* orthorhombic SrPbPBr [Pmm2]: DFT (PBEsol) (remark: without LO-TO splitting) top zone-centre optical mode 277 cm-1
* trigonal WMoNi3Al7 [P312]: EAM (force field) (remark: doubtful: it relaxed to a cell whose proportions differ from the given one's by over 8%; without LO-TO splitting) top zone-centre optical mode 300 cm-1
* trigonal scandium fluoride [P-3m1], under 12 GPa pressure: PET-OMat-S+D3(BJ) (machine-learned potential) (remark: without LO-TO splitting) top zone-centre optical mode 524 cm-1; vs observed: ScF3 (Pm-3m) at ambient pressure: highest zone-centre phonon 520 cm⁻¹ (powder, infrared absorption band)
* rhombohedral titanium(III) oxide [R-3c]: r2SCAN meta-GGA (remark: without LO-TO splitting) top zone-centre optical mode 550 cm-1; vs observed: highest zone-centre phonon 567 cm⁻¹ (298 K, Eg mode, Raman)